Calculated properties

With r2SCAN+rVV10, we obtain for Cs₂SrCd₂Te₄ (C2/m) a highest phonon frequency of 175 cm-1, a highest longitudinal phonon frequency at gamma of 175 cm-1, a mean phonon frequency of 83 cm-1, a Debye temperature of the mean phonon frequency of 160 K, a widest phonon gap of 0 cm-1 and a zero point energy of 15.5 meV/atom.

Calculations on MnAs₂O₆ (P3̄1m) with r2SCAN+U yield a highest phonon frequency of 776 cm-1, a mean phonon frequency of 434 cm-1, a Debye temperature of the mean phonon frequency of 834 K, a widest phonon gap of 0 cm-1, a zero point energy of 80.8 meV/atom and an isochoric specific heat at 298 K of 0.514 J/(g K).

Calculations on MnCrNbTe₄ (Cm) with r2SCAN (remark: has imaginary modes; may be too low, without LO-TO splitting) yield a highest phonon frequency of 229 cm-1.

With r2SCAN+rVV10, we obtain for C8H4K2O4 (P21/c) a highest phonon frequency of 3183 cm-1, a mean phonon frequency of 883 cm-1, a Debye temperature of the mean phonon frequency of 1693 K, a widest phonon gap of 1506 cm-1, a zero point energy of 164.1 meV/atom and an isochoric specific heat at 298 K of 0.882 J/(g K).

With r2SCAN, we obtain for BaNiC₂ (Amm2) a highest phonon frequency of 1526 cm-1, a mean phonon frequency of 367 cm-1, a Debye temperature of the mean phonon frequency of 705 K, a widest phonon gap of 962 cm-1, a zero point energy of 68.3 meV/atom and an isochoric specific heat at 298 K of 0.355 J/(g K).

Calculations on Ba₂MgF₆ (P3̄m1) with r2SCAN yield a highest phonon frequency of 524 cm-1, a highest longitudinal phonon frequency at gamma of 524 cm-1, a mean phonon frequency of 232 cm-1, a Debye temperature of the mean phonon frequency of 445 K, a widest phonon gap of 25 cm-1 and a zero point energy of 43.2 meV/atom.

Calculations on CuBS2 (P21) with r2SCAN yield a highest phonon frequency of 902 cm-1, a highest longitudinal phonon frequency at gamma of 902 cm-1, a mean phonon frequency of 327 cm-1, a Debye temperature of the mean phonon frequency of 628 K, a widest phonon gap of 247 cm-1 and a zero point energy of 60.8 meV/atom.

Calculations on elpasolite Cs₂LiLuCl₆ with r2SCAN+rVV10 yield a highest phonon frequency of 298 cm-1, a mean phonon frequency of 134 cm-1, a Debye temperature of the mean phonon frequency of 258 K, a widest phonon gap of 51 cm-1, a zero point energy of 25.0 meV/atom and an isochoric specific heat at 298 K of 0.361 J/(g K).

Calculations on ZrSnTe (P4/nmm) with r2SCAN (remark: may be too low, without LO-TO splitting) yield a highest phonon frequency of 212 cm-1.

Calculations on orthorhombic sodium tantalate (Pnma) with r2SCAN yield a highest phonon frequency of 949 cm-1, a mean phonon frequency of 326 cm-1, a Debye temperature of the mean phonon frequency of 625 K, a widest phonon gap of 201 cm-1, a zero point energy of 60.6 meV/atom and an isochoric specific heat at 298 K of 0.394 J/(g K).

With r2SCAN, we obtain for Ba₄Nb₂TeO₁₂ (R3m) a highest phonon frequency of 863 cm-1, a highest longitudinal phonon frequency at gamma of 863 cm-1, a mean phonon frequency of 316 cm-1, a Debye temperature of the mean phonon frequency of 605 K, a widest phonon gap of 53 cm-1 and a zero point energy of 58.7 meV/atom.

Calculations on copper(I) oxide (Cu₂O) (I4₁/amd) with r2SCAN yield a highest phonon frequency of 662 cm-1, a highest longitudinal phonon frequency at gamma of 662 cm-1, a mean phonon frequency of 242 cm-1, a Debye temperature of the mean phonon frequency of 464 K, a widest phonon gap of 226 cm-1 and a zero point energy of 45.0 meV/atom. Experiment gives Cu2O (Pn-3m) a Debye temperature of 181 K (from elastic constants).

Calculations on SmNiIn (P6̄2m) with r2SCAN yield a highest phonon frequency of 208 cm-1, a mean phonon frequency of 112 cm-1, a Debye temperature of the mean phonon frequency of 215 K, a widest phonon gap of 29 cm-1, a zero point energy of 20.9 meV/atom and an isochoric specific heat at 298 K of 0.225 J/(g K).

With r2SCAN+U, we obtain for CrTiF6 (P-1) a highest phonon frequency of 697 cm-1, a highest longitudinal phonon frequency at gamma of 697 cm-1, a mean phonon frequency of 311 cm-1, a Debye temperature of the mean phonon frequency of 598 K, a widest phonon gap of 22 cm-1 and a zero point energy of 57.9 meV/atom.

With r2SCAN, we obtain for Gd₃ScO₆ (R3̄) a highest phonon frequency of 636 cm-1, a mean phonon frequency of 308 cm-1, a Debye temperature of the mean phonon frequency of 591 K, a widest phonon gap of 19 cm-1, a zero point energy of 57.3 meV/atom and an isochoric specific heat at 298 K of 0.332 J/(g K).

Calculations on chromium antimony trisulfide (CrSbS₃) (Pnma) with r2SCAN+rVV10 yield a highest phonon frequency of 364 cm-1, a highest longitudinal phonon frequency at gamma of 362 cm-1, a mean phonon frequency of 220 cm-1, a Debye temperature of the mean phonon frequency of 422 K, a widest phonon gap of 0 cm-1 and a zero point energy of 40.9 meV/atom.

Calculations on Cu₂TiSe₃ (C2/m) with r2SCAN yield a highest phonon frequency of 329 cm-1, a highest longitudinal phonon frequency at gamma of 328 cm-1, a mean phonon frequency of 161 cm-1, a Debye temperature of the mean phonon frequency of 310 K, a widest phonon gap of 18 cm-1 and a zero point energy of 30.0 meV/atom.

Calculations on NiCr₃S₆ (R3̄) with r2SCAN yield a highest phonon frequency of 360 cm-1, a mean phonon frequency of 230 cm-1, a Debye temperature of the mean phonon frequency of 442 K, a widest phonon gap of 22 cm-1, a zero point energy of 42.8 meV/atom and an isochoric specific heat at 298 K of 0.548 J/(g K).

With r2SCAN+rVV10, we obtain for C₄H₈CuN₂O₆ (P2₁/c) a highest phonon frequency of 3471 cm-1, a highest longitudinal phonon frequency at gamma of 3471 cm-1, a mean phonon frequency of 1018 cm-1, a Debye temperature of the mean phonon frequency of 1953 K, a widest phonon gap of 1236 cm-1 and a zero point energy of 189.3 meV/atom.

Calculations on trirutile magnesium tantalate with r2SCAN yield a highest phonon frequency of 891 cm-1, a mean phonon frequency of 380 cm-1, a Debye temperature of the mean phonon frequency of 729 K, a widest phonon gap of 34 cm-1, a zero point energy of 70.7 meV/atom and an isochoric specific heat at 298 K of 0.346 J/(g K).

Calculations on pentaniobium trisilicide (Nb₅Si₃) (I4/mcm) with r2SCAN yield a highest phonon frequency of 415 cm-1, a mean phonon frequency of 237 cm-1, a Debye temperature of the mean phonon frequency of 455 K, a widest phonon gap of 0 cm-1, a zero point energy of 44.1 meV/atom and an isochoric specific heat at 298 K of 0.322 J/(g K).

Calculations on SrMgTe₂ (R3̄m) with r2SCAN+rVV10 yield a highest phonon frequency of 244 cm-1, a highest longitudinal phonon frequency at gamma of 244 cm-1, a mean phonon frequency of 113 cm-1, a Debye temperature of the mean phonon frequency of 217 K, a widest phonon gap of 0 cm-1 and a zero point energy of 21.1 meV/atom.

Calculations on Sr2NI (R-3m) with r2SCAN+rVV10 yield a highest phonon frequency of 422 cm-1, a highest longitudinal phonon frequency at gamma of 422 cm-1, a mean phonon frequency of 158 cm-1, a Debye temperature of the mean phonon frequency of 304 K, a widest phonon gap of 36 cm-1 and a zero point energy of 29.5 meV/atom.

With r2SCAN+rVV10, we obtain for ordered Cd₀.₅Zn₀.₅Te (P4̄m2) a highest phonon frequency of 191 cm-1, a highest longitudinal phonon frequency at gamma of 191 cm-1, a mean phonon frequency of 114 cm-1, a Debye temperature of the mean phonon frequency of 218 K, a widest phonon gap of 0 cm-1 and a zero point energy of 21.2 meV/atom.